Computed values

Q: What does PBEsol give for IrLaKO4 in I4mm, tetragonal?
A: The density of states within about 0.2 eV of the Fermi energy is 0.522 states/eV per atom.

Task: estimate the PET-OMat-S (machine-learned potential) result for Li2MgPbGe2 in R3m.
Answer: shear modulus (VRH average) 20.44 GPa, Young's modulus E in the Hill approximation 51.84 GPa, C11 68.05 GPa, C12 25.11 GPa, C13 21.68 GPa and C33 62.55 GPa

Q: What does MACE-MPA-0 (machine-learned potential) give for MgHgZn2O4 in Pm (remark: without LO-TO splitting)?
A: The maximum zone-center phonon frequency (no LO-TO splitting) is 506 cm^-1.

Q: What does PBEsol give for ZrNiAl in P-62m (on the lattice of YNiAl)?
A: The density of states within about 0.2 eV of the Fermi energy is 0.822 states/eV per atom.

Task: estimate the r2SCAN result for ZnAg4V3O8 in C2/m, monoclinic.
Answer: calculated E_g sampled on the k-grid (possibly larger than the full-zone gap, set to 0 when less than 0.1 eV) 0.00 eV

Q: What does PBEsol give for MoW2O9 in Cmmm, orthorhombic (-2% uniaxial strain along [010])?
A: The atomic volume is 15 A^3/atom.

In the lab, Nd2CuO4 (I4/mmm) shows a volume of 13.45 Å³/atom (20 K, diffraction).
Task: estimate the CHGNet 0.3.0 (machine-learned potential) result for Nd2CuO4 in I4/mmm.
Answer: atomic volume 14 A^3/atom

Task: estimate the HSE06@PBE result for ZnAl2O4 spinel in Fd-3m (-1.6% biaxial strain in the (001) plane).
Answer: calculated minimum direct band gap 5.813 eV

Task: estimate the PBE result for AgMo5 in P2/m, monoclinic (+1% uniaxial strain along [001]).
Answer: first-shell Ag bond distance (max.) 3.367 angstrom and average transverse strain -0.354 %

Task: estimate the PBE result for AlInO3 in R3m, rhombohedral (-2.25% biaxial strain in the (10-10) plane, other dimensions held).
Answer: mean distance to the closest neighbouring atom 1.922 angstrom, shortest Al–neighbor distance in the first coordination shell 1.861 angstrom and first-shell Al bond distance (max.) 1.878 angstrom

Q: What does PBE+D3 give for Sb3AsSe3 in R3m, rhombohedral (+2.4% uniaxial strain along [1-100]) (remark: doubtful)?
A: The electron band mass is 0.90 m0.

Task: estimate the PBE result for Ge2SSe in Pmm2.
Answer: atomic volume 22 A^3/atom

When CrN (Fm-3m) is measured, the highest zone-centre phonon is 403 cm⁻¹ (film, 300 K, far-infrared ellipsometry).
Q: What does PET-OMat-S (machine-learned potential) give for CrN in P6_3/mmc, hexagonal (remark: without LO-TO splitting)?
A: The maximum zone-center phonon frequency (no LO-TO splitting) is 646 cm^-1.

Task: estimate the r2SCAN result for Zr3HfN4 in C2/m, monoclinic (-3% uniaxial strain along [100]).
Answer: density of states within about 0.2 eV of the Fermi energy 0.301 states/eV per atom, total energy per atom referenced to zero strain 11.88 meV atom⁻¹ and uniaxial tensile stress (negative in compression) -10.54 GPa

Q: What does PBE give for PbSn2Si in Pmm2, orthorhombic (+0.75% biaxial strain in the (001) plane)?
A: The atomic volume is 34 A^3/atom.

Task: estimate the PBE result for SnZn2S2Se in Imm2, orthorhombic.
Answer: density of states within about 0.2 eV of the Fermi energy 0.202 states/eV per atom

In the lab, Al2O3 (R-3c) shows a volume of 8.49 Å³/atom (diffraction).
Task: estimate the rigid-ion Morse (force field) result for Al2O3 in R-3.
Answer: atomic volume 9 A^3/atom

Task: estimate the revPBE result for B2 AuY in Pm-3m.
Answer: density of states within about 0.2 eV of the Fermi energy 0.601 states/eV per atom and average band velocity magnitude at E_F 6.022 10⁵ m/s

As measured, CdSiO3 (phase not stated) has a formation enthalpy of -1189 kJ/mol (298 K).
Task: estimate the PBEsol result for CdSiO3 in C2/m, monoclinic.
Answer: ΔH_f -1.9 eV per atom

Task: estimate the PBEsol result for TaAlS4 in Cmmm, orthorhombic (+2% uniaxial strain along [100], other dimensions held).
Answer: density of states within about 0.2 eV of the Fermi energy 0.167 states/eV per atom, total energy per atom referenced to zero strain 5.810 meV atom⁻¹ and uniaxial tensile stress (negative in compression) 4.939 GPa

Task: estimate the LDA result for Fe3InO6 in R3, rhombohedral (+2% biaxial strain in the (0001) plane).
Answer: largest local magnetic moment (spin contribution) 3.977 Bohr magnetons

As measured, NbNaO3 (orthorhombic perovskite, Pbcm) has a formation enthalpy of -1299 kJ/mol (powder, 298 K, oxide melt solution calorimetry with thermochemical cycle).
Q: What does r2SCAN give for cubic NbNaO3 (remark: doubtful: it includes the strain energy of another functional's geometry)?
A: The ΔH_f is -2.7 eV per atom.

Q: What does PBEsol give for an isolated sheet of WTe2 (+4% uniaxial strain in its plane, at right angles to a shortest lattice vector, other dimensions held)?
A: The vacuum work function is 4.5 eV.

Task: estimate the PET-OMat-S (machine-learned potential) result for NiCrC2O6 in R-3, rhombohedral.
Answer: lowest optical-branch frequency at the BZ center (negative for an imaginary mode) -98.06 cm^-1